DFT results

At the BLYP level, NbAs₂ [Pa-3, cubic] shows a mean density of states in a window of roughly ±0.4 eV centred on E_F of 1.300 states/eV per atom and an energy per atom referenced to the C2/m structure of 515.7 meV atom⁻¹.
At the PBE+D3(BJ) level, wurtzite CuCl shows a cell volume per atom of 19.2 Å^3/atom. Measurements on CuCl (P63mc) find a volume of 21.25 Å³/atom (diffraction).